* CdCN2 [R-3m]: DFT (PBEsol) volume 13 Å³ per atom [lab value: volume 13.10 Å³/atom (diffraction)]
* HfCoNiSi2 [I-4m2]: PET-OMat-S (machine-learned potential) lowest Γ-point phonon frequency excluding acoustic modes (imaginary reported as negative) 135.7 cm-1
* In3GaO6 [R3], biaxially strained by -1.6% in the (10-10) plane: DFT (PBEsol) volume 12 Å³ per atom
* BiTeF [P63mc]: PET-MAD-S 1.6+D3(BJ) (machine-learned potential) bulk modulus B 31 GPa
* cubic CaRuO3 [Pm-3m], at the lattice parameters of SrRuO3: DFT (PBE) (remark: doubtful) magnetic moment per atom 0.4 μ_B/atom
* Ni2AlFe [P4/mmm], -1.5% uniaxial strain along [001]: revPBE density of states within about 0.2 eV of the Fermi energy 0.797 states/eV per atom, average vF 3.147 10⁵ m/s, spin polarisation near the Fermi level -53.11 %, highest spin magnetic moment among all atomic sites 2.797 μB
* PtFe [Pm-3m]: r2SCAN meta-GGA (remark: not the ground state) magnetic moment per atom 1.8 μ_B/atom [lab value: PtFe (P4/mmm): saturation moment per atom 1.7 μB (magnetization)]
* Sr2ZrTiO6 [P4/mmm]: SevenNet-l3i5 (machine-learned potential) bulk modulus B 160 GPa
* Zr2Co2BiSb [R3m]: GW (G0W0 from PBEsol) theoretical energy gap 1.2 eV
* LiV2O4 spinel, biaxially strained by +1.5% in the (001) plane: r2SCAN meta-GGA volume 10 Å³ per atom [lab value: unstrained LiV2O4 (Fd-3m): volume 10.00 Å³/atom (295 K, diffraction)]
* TiNb3Co4 [P4/mmm], ε_biax = +2% in the (001) plane, all other strains zero: PW91 density of states within about 0.2 eV of the Fermi energy 0.880 states/eV per atom, spin polarisation near the Fermi level 42.76 %, highest spin magnetic moment among all atomic sites 1.372 μB
* B1 MgO, P = 9 GPa: rigid-ion Morse (force field) volume 9 Å³ per atom [lab value: MgO (Fm-3m) at ambient pressure: volume 9.35 Å³/atom (300 K, diffraction)]
* Li3Zn [Fm-3m]: DFT-LDA volume 15 Å³ per atom
* Al3ScN4 [P-43m], +1.6% uniaxial strain along [110]: B3LYP theoretical smallest valence-to-conduction band gap at the same k-point 5.386 eV
* α-quartz SiO2 [P3121], at 20 GPa: DFT (PBE) (remark: without LO-TO splitting) highest Γ-point phonon frequency 1119 cm-1 [lab value: SiO2 (P3221) at ambient pressure: highest zone-centre phonon 1157 cm⁻¹ (1.5 K, infrared reflectivity fit)]
* TaMoS4, free-standing 2D crystal: DFT (PBE) work function φ 6.0 eV
* L10 NiFe [P4/mmm], biaxially strained by -2% in the (001) plane: SevenNet-l3i5 (machine-learned potential) (remark: without LO-TO splitting) highest Γ-point phonon frequency 230 cm-1
* ZrVPt2Si2 [Pmn21], FM: DFT (PBE) density of states within about 0.4 eV of the Fermi energy 0.503 states/eV per atom, spin polarisation near the Fermi level 23.11 %, highest spin magnetic moment among all atomic sites 1.136 μB
* ScAlTe2H2 [Pmm2]: DFT (PBEsol) (remark: doubtful: the k-mesh, or the interpolation on it, may be too coarse) density of states within about 0.2 eV of the Fermi energy 0.203 states/eV per atom
* PtNi3Si4 [Pmc21]: DFT (PBE) volume 13 Å³ per atom
* ReAl6 [Cmcm]: DFT (PBE) volume 16 Å³ per atom
* CoCu3 [Pmm2]: DFT (PBEsol) magnetic moment per atom 0.4 μ_B/atom
* HfSiO4 [F-43m], ε_biax = -2.25% in the (001) plane, all other strains zero: DFT (PBE) theoretical energy gap 4.8 eV [lab value: unstrained HfSiO4 (amorphous): band gap 6.0 eV]
* Sn5SSe9 [P3m1]: DFT-LDA (remark: doubtful: the gap is so narrow that the bands may be inverted) electron effective mass 0.25 mₑ
* Nd3Tl [Pm-3m]: DFT (PBE) density of states within about 0.2 eV of the Fermi energy 3.458 states/eV per atom, average vF 0.982 10⁵ m/s, spin polarisation near the Fermi level 72.60 %, highest spin magnetic moment among all atomic sites 3.313 μB
* trigonal LiNbO3: HSE06@PBE theoretical energy gap 5.5 eV [lab value: band gap 4.0 eV (approximate)]
* Ge4Se3Te [Pm]: r2SCAN+rVV10 theoretical energy gap 0.8 eV
* In3Al3N2Sb4 [P3m1]: r2SCAN meta-GGA volume 25 Å³ per atom
* Ti2N2O [Cmc21]: DFT (PBE) (remark: doubtful) harmonic average of the effective mass of holes over crystal directions 1.794 mₑ
* Li2CaGeO4 [I-42m], -1.5% biaxial strain in the (001) plane: DFT (PBEsol) strain perpendicular to the (001) plane 2.620 %
* TiTa2NbN4 [P2/m], P = 3 GPa: DFT (PBE) density of states within about 0.2 eV of the Fermi energy 0.429 states/eV per atom
* RuCo3 [Cmc21]: DFT (PBE) volume 12 Å³ per atom